Fe5B2Si (I4/mcm) (lattice parameters set to Mo5B2Si values) was studied in DFT-PBEsol, where its avg. NN distance rNN equals 2.210 Å and its average Fe-site bond length (first coordination sphere) equals 2.531 Å.
Within DFT-r2SCAN, zinc blende tantalum(IV) carbide is found to have a DOS within ~0.2 eV of EF of 0.317 states/eV per atom and an average vF of 7.664 10⁵ m/s.
Within DFT-r2SCAN, GaInSc2O6 (Cm) (remark: doubtful: it includes the strain energy of another functional's geometry) is found to have an E_f of -2.79 eV per atom.
GaAlIn3Sb5 (Cm) was studied in PBE+D4 (remark: doubtful: the gap is so narrow that the bands may be crossed or inverted), where its computed minimum vertical band gap equals 0.044 eV.
Within DFT-PBEsol, Ga4ZnNi (C2/m) (biaxial ε∥ = -0.75%, (001) plane) is found to have a unit cell dimension a of 7.035 Å, a b of 4.041 Å, a cell parameter along the c axis of 7.215 Å, a D_calc of 6.922 g/cm3, an avg. NN distance rNN of 2.431 Å and a minimum distance from Zn to its nearest neighbors of 2.546 Å.
Within PBE+D3(BJ), WSeTe (P63mc) (-2.25% biaxial strain in the (0001) plane, other dimensions held) is found to have a static dielectric constant ε0 of 16.4.
Within DFT-PBE, Fe2PtPd9 (P4/mmm) is found to have a D_calc of 11.71 g/cm3, an avg. NN distance rNN of 2.721 Å, a unit cell dimension a of 3.916 Å, a cell parameter along the c axis of 11.69 Å and an average distance from the Pd site to its 12 nearest neighbors of 2.765 Å.
L10 AuCu (P4/mmm) was studied in EAM (force field), where its volume equals 14.4 A^3/atom. Experimentally, AuCu (P4/mmm) has a volume of 14.39 Å³/atom (diffraction).
Within DFT-PBEsol, B2 ruthenium monoaluminide is found to have a DOS within ~0.2 eV of EF of 0.789 states/eV per atom, an average vF of 5.600 10⁵ m/s and a total-energy difference E − E_P213 of -176.7 meV per atom.
ordered In0.5Ga0.5S (P-6m2) (biaxial ε∥ = +2%, (0001) plane) was studied in PBE+rVV10L, where its conduction-band effective mass equals 0.14 m0.
Within PET-OMAD-S (machine-learned potential), Ga3In4Sb7 (R3m) (ordered, space group R3m, 29% unlike pairs) (remark: without LO-TO splitting) is found to have a maximum zone-center phonon frequency (no LO-TO splitting) of 207 1/cm.
A nanosheet of SnS2 (stannic sulfide) (under an in-plane biaxial strain of +2%) was studied in DFT (LDA), where its directionally averaged hole effective mass (harmonic mean) equals 0.472 m0.
Within DFT-r2SCAN, Hg4MnO5 (P3m1) is found to have a largest on-site spin moment of 4.440 μ_B.
cubic perovskite monostrontium ruthenate was studied in DFT-r2SCAN, where its net magnetic moment μ equals 0.42 μ_B/atom. Experiment gives SrRuO3 (orthorhombic perovskite, Pnma) a saturation moment per atom of 0.28 μB.
ordered Hf0.5Ti0.5O2 (P21/c) (+2.25% shear deformation between [001] and [010]) was studied in DFT-PBE, where its conduction-band effective mass equals 1.05 m0.
Within DFT-PBEsol, AlGa3As3Sb (Cm) is found to have a conduction-band effective mass of 0.04 m0.